crystal, space group, case, method, remark, effective mass of electrons [m₀], measured
Bi2S3, Pnma, "+2% uniaxial strain along [010], other dimensions held", LDA, -, 0.39, "Bi2S3 (Pnma): electron mass 0.76 m_e (polycrystal, 3.4e+19 carriers per cm³, 295 K)"
ordered In₀.₅Ga₀.₅S₀.₅Se₀.₅, -, freestanding sheet, r2SCAN, -, 0.23, -
HgZnS2, P2, -, r2SCAN, -, 0.14, -
Li₂TiMoO₆ (lithium titanium molybdenum oxide), #146, -3% biaxial strain parallel to (112̄0), PBE, doubtful, 1.48, -